First-principles data

formula & space group & system & functional & remark & highest zone-center phonon [cm⁻¹] & observed \\
\hline
Sn3VS8 & R-3m, No. 166 & - & PET-OMat-S (machine-learned potential) & without LO-TO splitting & 308 & - \\
NiCoSi4 & P4/mmm, No. 123 & - & r2SCAN & without LO-TO splitting & 437 & - \\
Sn2Ni2Cu3Ag & Pmm2, No. 25 & - & PET-OMat-S (machine-learned potential) & without LO-TO splitting & 206 & - \\
1T-hafnium(IV) selenide & - & +1% biaxial strain in the (0001) plane, other dimensions held & r²SCAN+rVV10 & without LO-TO splitting & 217 & - \\
ZnHg5S6 & Pm & - & SevenNet-l3i5+D3(BJ) (machine-learned potential) & without LO-TO splitting & 302 & - \\
Al3P2As & Imm2, No. 44 & - & MACE-MPA-0 (machine-learned potential) & without LO-TO splitting & 412 & - \\
galena (lead sulphide) & - & +1.5% uniaxial strain along [001], other dimensions held & PET-OMat-S (machine-learned potential) & without LO-TO splitting & 39 & unstrained PbS (Fm-3m): highest zone-centre phonon = 65 cm⁻¹ (at 300 K) \\
CuCs2SbBr6 & P4/mmm, No. 123 & - & PET-OMAD-S (machine-learned potential) & without LO-TO splitting & 150 & - \\
TeSe5 & C2 & at 3 GPa & PET-OMAD-S+D3(BJ) (machine-learned potential) & without LO-TO splitting & 219 & - \\
Ge2Si & I-4m2, No. 119 & - & rev-vdW-DF2 & without LO-TO splitting & 389 & - \\
IrPtGeSi & Pmn21, No. 31 & - & PET-OMat-S (machine-learned potential) & without LO-TO splitting & 381 & - \\
PdPtSbBi & P3m1, No. 156 & - & PBE & without LO-TO splitting & 174 & - \\
C54 Al2Ru & - & -1% uniaxial strain along [100] & PBEsol & without LO-TO splitting & 474 & - \\
Sn3Zr2O10 & Cmmm, No. 65 & - & rigid-ion Morse (force field) & without LO-TO splitting & 894 & - \\
ZnCdSe2 & P3m1, No. 156 & - & PBE+D3 & without LO-TO splitting & 211 & - \\
CsCl-type ruthenium monoaluminide & - & - & BLYP & without LO-TO splitting & 270 & - \\